Calculations on KLaHfTiO6 (space group Pmm2) (+2.4% biaxial strain in the (100) plane) with PBEsol yield a mean in-plane stress, positive in tension of 6.142 GPa.
Calculations on a sheet of VMoO5 with HSE03 (remark: doubtful) yield a magnetic moment of 0.14 μB/atom.
With PBEsol, we obtain for PdCu4Al4Sn (space group Cm) (+0.5% biaxial strain in the (001) plane) a lattice constant a of 12.39 Å, a lattice constant b of 4.178 Å, a lattice constant c of 7.003 Å, a density of 6.550 g/cm³, a mean distance to the nearest neighbour of 2.487 Å and a shortest distance from Al to its first shell of neighbours of 2.395 Å.
Calculations on ordered Sc0.625Al0.375N (space group P3m1) with PBEsol yield an electron effective mass of 0.56 m_e.
With PBE+D3(BJ), we obtain for In3GaSe3S (space group P3m1) (-1% biaxial strain in the (0001) plane) a strain normal to the (0001) plane of 0.664 %.
Calculations on TiSnTe4 (space group P2/m) with rSCAN (remark: doubtful: it includes the strain energy of another functional's geometry) yield a formation energy of -0.43 eV/atom.
Calculations on CuTi (space group Cmcm) (on the lattice of CuZr) with AM05 (remark: doubtful) yield a mean Fermi velocity of 1.655 10⁵ m/s.
Calculations on ordered SnS1.25Se0.75 (space group P3m1) with PET-MAD-S 1.6+D3(BJ) (machine-learned potential) yield an elastic constant C44 of 10.79 GPa and a Poisson's ratio (Hill average) of 0.261.
With optB88-vdW, we obtain for AgInSe2 (space group R-3m) (+2.4% uniaxial strain along [1-100]) a density of states within about 0.2 eV of the Fermi level of 0.260 states/eV per atom, a mean Fermi velocity of 3.745 10⁵ m/s, an energy relative to the unstrained cell of 1.129 meV/atom and a uniaxial stress, positive in tension of 1.070 GPa.
With PBE+D3(BJ), we obtain for NbMoSe4 (space group P-6m2) a formation energy of -0.75 eV/atom.
With rigid-ion Morse (force field), we obtain for CoCr2O4 (space group F-43m) (-1.5% biaxial strain in the (111) plane) an energy relative to the unstrained cell of 5.058 meV/atom and a mean in-plane stress, positive in tension of -5.242 GPa.
With PET-MAD-S 1.6 (machine-learned potential), we obtain for Ga2AlN3 (space group P3m1) (P3m1 order with 33% unlike pairs) a volume of 11.1 Å³/atom.
Calculations on BaPbTi2O6 (space group Pm) (-1.5% biaxial strain in the (001) plane, other dimensions held) with PBE yield an electron effective mass of 0.69 m_e.
Calculations on La2C3 (space group I-43d) (+1.6% biaxial strain in the (001) plane) with PBE yield a density of states within about 0.4 eV of the Fermi level of 0.671 states/eV per atom, an energy relative to the unstrained cell of 4.779 meV/atom and a mean in-plane stress, positive in tension of 2.756 GPa.
With rev-vdW-DF2, we obtain for TaWS2Se2 (space group P-6m2) a density of states within about 0.2 eV of the Fermi level of 0.443 states/eV per atom.
Calculations on SrPbZrTiO6 (space group P4mm) (+3% uniaxial strain along [001]) with PBEsol yield a volume of 13.4 Å³/atom.
Calculations on Pb2ScTaO6 (space group P4/mmm) with r2SCAN yield a calculated smallest direct gap of 2.495 eV.
With PBE, we obtain for SmFe2Ni3P3 (space group Cmcm) a lattice constant a of 3.666 Å, a lattice constant b of 11.53 Å and a lattice constant c of 11.32 Å.
With PBEsol, we obtain for cubic CsPbBr3 (space group Pm-3m) an electron effective mass of 0.19 m_e.
With r2SCAN, we obtain for MnTe (space group I-4m2) a largest spin moment on one atom of 4.343 μB. Measurements on MnTe (NiAs type, P63/mmc) find an ordered moment of 5 μB (for Mn).
With LDA, we obtain for Al4As3Sb (space group R3m) a calculated smallest direct gap of 0.651 eV.
Calculations on bcc Sb with MS2 yield a density of states within about 0.2 eV of the Fermi level of 0.583 states/eV per atom, a mean Fermi velocity of 15.20 10⁵ m/s and an energy relative to the R-3m structure of 149.6 meV/atom.
Calculations on LiAlS2 (space group P3m1) (on the lattice of LiGaS2) with PBE yield a mean distance to the nearest neighbour of 2.276 Å and a mean distance from the Al site to its first shell of neighbours of 2.322 Å.
Calculations on Ba2RuPbO6 (space group P4/mmm) with PBEsol yield a volume of 14.6 Å³/atom.
With PBEsol, we obtain for GaAlO3 (space group P21) (+1.5% uniaxial strain along [100]) an electron effective mass of 0.41 m_e.
Calculations on LiIn (space group Pm-3m) with PBEsol yield a bulk modulus of 38 GPa. Experimentally, it has a bulk modulus of 46 GPa (β-brass type, high-pressure phase, zero-pressure value from compression data).
With MACE-MPA-0 (machine-learned potential), we obtain for a sheet of SnSeTe (+1.2% biaxial strain in its plane) (remark: without LO-TO splitting) a highest zone-center phonon of 190 cm-1.
With LDA, we obtain for YScAl2N4 (space group Pmm2) (-3% uniaxial strain along [100]) an electron effective mass of 0.32 m_e.
With rev-vdW-DF2, we obtain for Ga2Ge2Te5 (space group P-3m1) a density of states within about 0.2 eV of the Fermi level of 0.384 states/eV per atom.
Calculations on a sheet of SnGeBi4Te8 with PBEsol (remark: doubtful) yield an ionization potential of 5.02 eV.
Calculations on TiSi3Ge4 (space group P-43m) with PBEsol (remark: without LO-TO splitting) yield a highest zone-center phonon of 366 cm-1.
With PBE+D3, we obtain for fluorite MgF2 a volume of 10.3 Å³/atom. Measurements on MgF2 (P42/mnm) find a volume of 10.88 Å³/atom (diffraction).